{"compound": "iron aluminum germanide Fe3Al2Ge", "space_group": "P-3m1, no. 164", "method": "PBEsol", "mean density of states in a window of roughly ±0.2 eV centred on E_F [states/eV per atom]": 0.924, "DOS spin polarization near E_F [%]": -42.30, "isotropic shear modulus μ (Hill approximation) [GPa]": 118.5, "E_Hill [GPa]": 298.1, "elastic stiffness constant C11 [GPa]": 381.8, "elastic stiffness constant C12 [GPa]": 128.8}
{"compound": "InAl2As2Bi", "space_group": "Pm, no. 6", "method": "r2SCAN", "E_f [eV/atom]": -0.30}
{"compound": "Mn2Co3Al", "space_group": "Cmmm", "system": "+2.25% biaxial strain in the (100) plane", "method": "r2SCAN", "longest Al bond length in the first coordination shell [Å]": 2.919, "lattice strain perpendicular to the (100) planes [%]": -1.191}
{"compound": "CaGa2SiP4", "space_group": "I-42m, no. 121", "method": "OFR2", "E_f [eV/atom]": -0.44}
{"compound": "lanthanum manganese silicide LaMnSi", "space_group": "P4/nmm, no. 129", "system": "keeping the LaMnGe lattice", "lab value": "LaMnSi (P4/nmm): ordered moment = 3.27 μB (for Mn, at 1.4 K, by neutron diffraction, on a polycrystal)", "method": "PBEsol+SOC", "mean density of states in a window of roughly ±0.2 eV centred on E_F [states/eV per atom]": 0.931, "largest atomic spin magnetic moment [μB]": 1.756, "largest single-atom μ_orb (magnitude) [μB]": 0.019}
{"compound": "Al4PAsSb2", "space_group": "R3m", "system": "+2.4% shear strain between [1-100] and [11-20]", "method": "HSE06", "wavenumber of the lowest-lying optical phonon at the Brillouin zone centre (negative if imaginary) [cm^-1]": 47.05}
{"compound": "CuBiS2", "space_group": "Pnma", "system": "at 1.5 GPa", "lab value": "CuBiS2 (Pnma): a = 6.134, b = 3.911, c = 14.548 Å (diffraction, on the paper's own axes); CuBiS2 (emplectite, Pnma) at ambient pressure: density = 6.38 g/cm³ (298 K, specific gravity)", "method": "r2SCAN", "lattice parameter a [Å]": 6.167, "b-axis length [Å]": 3.884, "cell length c [Å]": 14.33, "density ρ [g cm⁻³]": 6.514, "avg. NN distance r_NN [Å]": 2.355, "minimum first-shell distance around S [Å]": 2.269}
{"compound": "TaWS3Te", "space_group": "P3m1, no. 156", "system": "+3% [1-100] uniaxial strain, lateral dimensions fixed", "method": "r2SCAN+D3(BJ)", "mean density of states in a window of roughly ±0.2 eV centred on E_F [states/eV per atom]": 0.432, "energy relative to the unstrained structure [meV/atom]": 11.12, "axial stress under uniaxial loading (tensile positive) [GPa]": 5.634}
{"compound": "La4GaPS2", "space_group": "P2/m, no. 10", "method": "HSE06", "volume per atom [Å^3/atom]": 27.4}
{"compound": "InAl3N4", "space_group": "Amm2", "system": "-1.6% uniaxial strain along [100]", "method": "B1WC", "computed E_g^dir [eV]": 3.056}
{"compound": "La-In-Ga compound La2InGa", "space_group": "P4/mmm, no. 123", "method": "SCAN+rVV10", "volume per atom [Å^3/atom]": 28.5}
{"compound": "magnesium zinc oxide MgZnO2", "space_group": "I41/amd, no. 141", "system": "(001) in-plane biaxial strain of -1.5%", "lab value": "Mg0.5Zn0.5O (alloy): band gap = 4.5 eV (film)", "method": "WC", "computed bandgap energy [eV]": 1.95}
{"compound": "Mg4HgSTe4", "space_group": "R3m", "method": "MS0", "E_f [eV/atom]": -0.91}
{"compound": "lithium lead nitride LiPbN", "space_group": "P63mc, no. 186", "method": "LDA", "remark": "doubtful: it includes the strain energy of another functional's geometry", "E_f [eV/atom]": -0.14}
{"compound": "CaBi2ZrO6", "space_group": "R3", "system": "at 1.5 GPa", "method": "LDA", "volume per atom [Å^3/atom]": 14.3}
{"compound": "cubic cuprous nitride", "system": "under uniaxial strain of +3% in the [111] direction", "lab value": "unstrained Cu3N (Pm-3m): volume = 13.87 Å³/atom (diffraction)", "method": "HSE06", "volume per atom [Å^3/atom]": 14.0}
{"compound": "Rb-In compound RbIn2", "space_group": "Imma, no. 74", "method": "WC", "mean density of states in a window of roughly ±0.2 eV centred on E_F [states/eV per atom]": 0.671}
{"compound": "strontium gold phosphide SrAuP", "space_group": "P-6m2, no. 187", "method": "BEEF-vdW", "volume per atom [Å^3/atom]": 24.0}
{"compound": "K2NaSbO4", "space_group": "I-4", "method": "PBEsol", "volume per atom [Å^3/atom]": 18.3}
{"compound": "CsRbLiInH6", "space_group": "P3m1, no. 156", "system": "(0001) in-plane biaxial strain of -0.8%", "method": "r2SCAN", "lattice strain perpendicular to the (0001) planes [%]": 0.035}
{"compound": "Y-Sc compound YSc4", "space_group": "I4/mmm, no. 139", "method": "PBEsol", "elastic stiffness constant C33 [GPa]": 66.74, "elastic stiffness constant C44 [GPa]": 34.93, "Poisson's ratio from the Hill-averaged bulk and shear moduli": 0.296, "polycrystalline longitudinal sound velocity [km/s]": 4.819, "polycrystalline shear wave velocity [km/s]": 2.594, "Debye temperature from elastic constants [K]": 295.0}
{"compound": "scandium gold zinc silicide Sc2AuZnSi2", "space_group": "P-6m2, no. 187", "method": "PBEsol", "remark": "without LO-TO splitting", "highest Γ-point phonon frequency [cm^-1]": 354}
{"compound": "InAlPAs", "space_group": "Pmm2", "method": "GW (G₀W₀@HSE06)", "computed bandgap energy [eV]": 1.90}
{"compound": "cadmium aluminum bismuth oxide Cd2AlBiO6", "space_group": "R3, no. 146", "method": "HSE06", "remark": "doubtful", "direction-averaged hole mass m_h (harmonic mean) [m_0]": 2.063}
{"compound": "AlGaNAs", "space_group": "Pmc21, no. 26", "method": "PBEsol", "polycrystalline longitudinal sound velocity [km/s]": 6.294, "polycrystalline shear wave velocity [km/s]": 3.486, "Debye temperature from elastic constants [K]": 459.9}
{"compound": "gold silicide Au3Si", "space_group": "Pm-3m, no. 221", "method": "r2SCAN+rVV10", "mean density of states in a window of roughly ±0.2 eV centred on E_F [states/eV per atom]": 0.342, "mean carrier speed at the Fermi energy [10⁵ m/s]": 8.729, "direction-averaged ω_p [eV]": 6.810, "orientation-averaged ρλ product [10⁻¹⁶ Ω m²]": 10.20}
{"compound": "Mn-Pt compound MnPt2", "space_group": "Immm, no. 71", "method": "r2SCAN", "remark": "not the ground state", "volume per atom [Å^3/atom]": 15.1}
{"compound": "magnesium lead iodide MgPb2I6", "space_group": "C2/m, no. 12", "system": "under uniaxial strain of +1.5% in the [010] direction", "method": "HSE06+D3(BJ)", "computed bandgap energy [eV]": 3.09}
{"compound": "scandium indium aluminum nitride ScInAl2N4", "space_group": "R3m, no. 160", "method": "PET-OMat-S (machine-learned potential)", "bulk modulus B [GPa]": 208}
{"compound": "Zr-Cu-Au-Al compound Zr3Cu2AuAl3", "space_group": "P-62m, no. 189", "method": "vdW-DF-cx", "mean density of states in a window of roughly ±0.2 eV centred on E_F [states/eV per atom]": 0.380}
{"compound": "Ni4TeS3", "space_group": "Pm, no. 6", "method": "OFR2", "computed bandgap energy [eV]": 0.00}
{"compound": "zirconium titanium tin sulfide ZrTiSnS6", "space_group": "Cm, no. 8", "method": "r2SCAN+rVV10", "E_f [eV/atom]": -1.31}